DFT results

ordered In0.5Al0.5P [P-4m2, #115], +2.4% biaxial (100) strain at constant perpendicular cell length | GFN1-xTB (tight binding) | energy relative to the unstrained cell: 12.89 meV/atom | mean in-plane stress, positive in tension: 3.441 GPa
NbRu2Al [Fm-3m], at 3 GPa | r²SCAN | density of states within about 0.2 eV of the Fermi level: 0.045 states/eV per atom
TiAl3-type TlPd3 [I4/mmm] | PBE | volume: 17.0 Å³ per atom [expt.: volume = 16.11 Å³/atom (diffraction)]
Cs2AgSbCl6 double perovskite | PW91 | hole mass (harmonic mean over directions): 0.410 m_e